Benchmark for BaCl2·2H2O (P21/c)

Density. Calculations give 3.11 g/cm³ with r²SCAN. Experiment gives 3.097 g/cm³ (monoclinic), 3.1 g/cm³ (monoclinic, 298 K) and 3.06 g/cm³ (single crystal).

Volume. Calculations give 14.48 Å³/atom with r²SCAN. Measurements give 14.52 Å³/atom (diffraction).

Formation energy. Calculations give -1.691 eV/atom with r²SCAN. Experiment gives -1461.7 kJ/mol for BaCl2(H2O)2, or -1.6833 eV/atom (formation enthalpy, 298.15 K), -1460 kJ/mol for BaH4(ClO)2, or -1.681 eV/atom (formation enthalpy, table of standard values taken from Lange's Handbook) and -349 kcal/mol for BaCl2(H2O)2, or -1.682 eV/atom (formation enthalpy, 291 K).